Crystal; Symmetry; System; expt.; Functional; Remark; Result
HfSeTe; P3m1; two-dimensional crystal, 1 layer thick; -; rev-vdW-DF2; -; DOS within ~0.2 eV of EF 0.151 states/eV per atom
tetragonal hafnium(IV) oxide; -; (100) slab, thickness t = 5.3 Å; HfO2 (phase not stated): electron affinity 2.7 eV; DFT (LDA); -; CBM depth below vacuum 2.37 eV
HgTe; F-43m; -; volume 33.85 Å³/atom (diffraction); DFT-PBE; -; V/N 36.7 Å^3/atom
Si₂COS; Cc; (010) slab, thickness t = 12.3 Å; -; DFT-PBEsol; -; surface energy σ 1.09 J/m²
aluminum orthotantalate; C2/m; (110) slab, thickness t = 10.9 Å; -; DFT-PBE; -; "average nearest-neighbor distance 1.855 angstrom; extent of the slab's atomic coordinates along the surface normal 9.886 angstrom; min. internuclear distance 1.804 angstrom"
RuCuAl₄; I422; (100) slab, thickness t = 11.9 Å; -; DFT-PBEsol; -; DOS within ~0.2 eV of EF 0.495 states/eV per atom
LuNi2B2C; I4/mmm; (100) surface, 5.1 Å film; -; MS2; -; electron work function 4.29 eV
NbMoAl₁₀; R3̄; tantalum-on-molybdenum substitution (Ta_Mo), sublattice concentration 1/4; -; DFT-PBE; -; substitutional energy 0.27 eV
KNa₂AsO₄; I4̄2m; (100) slab, thickness t = 14.3 Å; -; r2SCAN+D3(BJ)-ATM; doubtful: it includes the strain energy of another functional's geometry; surface energy σ 0.70 J/m²
Hf₄Zr₂TiIrSi₈; Pm; -; -; optB88-vdW; -; calculated bandgap energy 0.00 eV
ScTaGe₂Te₂; P4mm; neutral tellurium self-interstitial (Teᵢ), 24-atom cell, chemical potentials of the pure elements; -; DFT (LDA); doubtful: it includes the strain energy of another functional's geometry; defect formation energy 6.00 eV
In₄GaAlN₆; P3m1; neutral nitrogen vacancy (V_N) (site 6 of 6), 36-atom cell, chemical potentials of the pure elements; -; DFT-r2SCAN; doubtful: it includes the strain energy of another functional's geometry; defect formation energy 1.73 eV
Cu₂TlTe₂; I4/mmm; -; -; DFT-PBE; -; DOS within ~0.2 eV of EF 0.324 states/eV per atom
HfGeSi₄N₈; I4̄; -; -; DFT-PBE; doubtful: it includes the strain energy of another functional's geometry; ΔEf -0.75 eV atom⁻¹
Al₃GaP₄; P4̄3m; -; -; DFT-PBEsol; doubtful: it includes the strain energy of another functional's geometry; ΔH_mix relative to AlP (F4̄3m) and GaP (F4̄3m) 2.819 meV per atom
LaZnSbO; P4/nmm; (100) slab, thickness t = 6.3 Å; -; optB88-vdW; -; ionization energy 2.82 eV